Calculated properties

* wurtzite GaP: PBE volume 20.9 Å³/atom [measured: GaP (F-43m): volume = 20.24 Å³/atom (diffraction)]
* Mg₃Cu₂O₅ in #71: PBE volume 9.7 Å³/atom
* HfWO₅ in #31, -2.4% uniaxial strain along [100]: PBE volume 14.4 Å³/atom
* Na₂TaNbO₆ in #83, +2% biaxial strain in the (001) plane: PBE volume 12.7 Å³/atom